We ran r²SCAN+rVV10 on LiLa2O3H (space group Immm) (remark: doubtful: it includes the strain energy of another functional's geometry) and found that its heat of formation is -2.90 eV atom⁻¹.
When Ca4ZnPb2 (space group R-3m) is calculated with PBEsol, the incompressibility is 33 GPa.
When MoNi3 (space group #194) is calculated with PBEsol+DMFT, the maximum PM-phase persistent d-shell moment is 0.242 Bohr magnetons, the largest instantaneous d-shell moment m_inst is 1.799 Bohr magnetons and the quasiparticle mass enhancement 1/Z is 1.338.
As measured, BaWO4 (I41/a) has a formation enthalpy of -407 kcal/mol, or -2.94 eV/atom (298 K). We ran PBEsol on barium tungstate (space group #141) and found that its heat of formation is -2.67 eV atom⁻¹.
We ran HSE06+D3(BJ) on C7H3F2As (space group #11) and found that its theoretical minimum vertical band gap is 3.291 eV.
We ran r²SCAN+D3(BJ) on W3S2Se2Te2 (space group #156) (P3m1 ordering, 4% unlike pairs) and found that its mass per unit volume is 8.726 g/cc, its mean NN distance is 2.540 Å, its lattice constant a is 3.325 Å and its length of lattice vector c is 40.89 Å.
We ran PET-OMat-S (machine-learned potential) on MgNbOsAl (space group F-43m) and found that its heat of formation is -0.30 eV atom⁻¹.
We ran PBEsol on ZrTi2Ta6 (space group #12) and found that its average DOS within approximately ±0.2 eV of the Fermi level is 1.658 states/eV per atom, its arithmetic mean of the Voigt and Reuss shear moduli is 44.83 GPa, its E_Hill is 123.4 GPa, its ν (Hill average) is 0.377, its longitudinal sound speed in the polycrystalline material is 4.145 km/s and its vt (polycrystal) is 1.845 km/s.
When Fe3Al (space group Fm-3m) is calculated with LDA, the mean atomic volume is 10.8 A^3/atom.
When NaCuSe (space group #194) is calculated with SevenNet-l3i5 (machine-learned potential), the arithmetic mean of the Voigt and Reuss shear moduli is 18.27 GPa, the E_Hill is 47.79 GPa, the C11 is 122.9 GPa, the C12 is 66.82 GPa, the C13 is 14.58 GPa and the C33 is 34.28 GPa.
We ran r2SCAN on NaCaLuH6 (space group #174) (+1.6% (11-20) biaxial strain, out-of-plane dimension fixed) and found that its electron effective mass m* is 1.04 mₑ.
We ran HSE06 on MgZr2Pt9 (space group #123) (-1% (110) biaxial strain) and found that its theoretical Eg is 0.00 eV.
When TiMnRh2 (space group #47) is calculated with PET-OMat-S (machine-learned potential), the arithmetic mean of the Voigt and Reuss shear moduli is 67.42 GPa, the E_Hill is 175.6 GPa, the ν (Hill average) is 0.302, the longitudinal sound speed in the polycrystalline material is 5.168 km/s, the vt (polycrystal) is 2.752 km/s and the Debye temperature from elastic wave velocities is 376.3 K.
When GeSb6S10 (space group R-3m) (+3% biaxial strain in the (0001) plane, other dimensions held) is calculated with r²SCAN+rVV10, the mean NN distance is 2.725 Å, the shortest Ge nearest-neighbour distance is 2.749 Å and the maximum first-shell Ge–neighbour separation r_max is 2.749 Å.
When PtPd2Te3Se3 (space group #146) is calculated with LAK, the average DOS within approximately ±0.2 eV of the Fermi level is 0.390 states/eV per atom.
We ran rSCAN on Co3Cu (space group #187) (-0.8% (0001) biaxial strain) and found that its magnetic moment per atom is 1.30 μB/atom.
When Cu2ZnGaTe4 (space group #82) ([100] axis strained uniaxially by +0.5%) is calculated with SevenNet-l3i5 (machine-learned potential), the energy relative to the unstrained structure is 0.104 meV per atom and the uniaxial tensile stress (negative in compression) is 0.240 GPa.
In experiments on C14H10 (P21) at ambient pressure, the highest zone-centre phonon is 3088 cm⁻¹ (295 K, Raman scattering). We ran MACE-MPA-0+D3(BJ) (machine-learned potential) on phenanthrene (C14H10) (at 3 GPa) (remark: doubtful: it relaxed to a cell whose proportions differ from the given one's by over 8%; without LO-TO splitting) and found that its highest phonon wavenumber at q = 0 (without LO–TO splitting) is 3200 cm⁻¹.
We ran BEEF-vdW on rhombohedral Bi (space group R-3m) (+1.5% shear strain between [1-100] and [11-20]) and found that its energy relative to the unstrained structure is 0.408 meV per atom and its shear stress is 0.251 GPa.
When FeCoPt5 (space group #160) is calculated with r2SCAN, the average DOS within approximately ±0.2 eV of the Fermi level is 0.825 states/eV per atom, the spin polarization near the Fermi level is -35.12 % and the maximum local spin moment is 3.242 Bohr magnetons.
When Pb3FeNb2O9 (space group #164) is calculated with PBEsol, the average DOS within approximately ±0.4 eV of the Fermi level is 0.196 states/eV per atom, the spin polarization near the Fermi level is -88.59 % and the maximum local spin moment is 3.595 Bohr magnetons.
When NbMnPd6 (space group #123) (at 10 GPa) is calculated with PBEsol+SOC, the magnetic moment per atom is 0.57 μB/atom.
We ran HSE06+D3 on ordered GaSe0.5S0.5 (space group #8) ([100] axis strained uniaxially by -3%) and found that its theoretical Eg is 2.03 eV.
When TiSn2PtSe8 (space group #10) is calculated with HSE06+D3, the mass per unit volume is 6.241 g/cc, the mean NN distance is 2.557 Å, the lattice constant a is 6.167 Å, the lattice parameter b is 7.397 Å, the length of lattice vector c is 6.486 Å and the conventional unit-cell parameter β is 90.01 degrees.
We ran PET-OMat-S (machine-learned potential) on MgCu3S3Te (space group #156) (remark: without LO-TO splitting) and found that its highest phonon wavenumber at q = 0 (without LO–TO splitting) is 393 cm⁻¹.
When ordered MgS0.5Se0.5 (space group #156) is calculated with LDA, the theoretical minimum vertical band gap is 2.637 eV.
We ran PBEsol on Hg2GaBi5 (space group #8) and found that its mass per unit volume is 11.31 g/cc, its mean NN distance is 3.013 Å, its lattice constant a is 9.993 Å, its lattice parameter b is 8.775 Å, its length of lattice vector c is 6.871 Å and its conventional unit-cell parameter β is 132.4 degrees.
We ran PBEsol on Au2InSn (space group #160) and found that its mean atomic volume is 22.5 A^3/atom.
When Nb2AlN (space group #194) (-1.2% (10-10) biaxial strain) is calculated with MACE-MPA-0 (machine-learned potential), the energy relative to the unstrained structure is 2.862 meV per atom and the ⟨σ∥⟩ (tension positive) is -2.792 GPa.
When Fe10CoPd (space group #2) is calculated with PET-OMat-S (machine-learned potential), the min. optical phonon freq. at Γ (imag. as negative) is 134.6 cm⁻¹.
We ran WC on Rb2InGaAs2O (space group Cm) (at 2 GPa) (remark: doubtful) and found that its reciprocal of the direction-averaged inverse hole effective mass is 0.338 mₑ.
We ran HISS+SOC on Ca2Pt2GaSn3 (space group #8) and found that its theoretical Eg is 0.00 eV.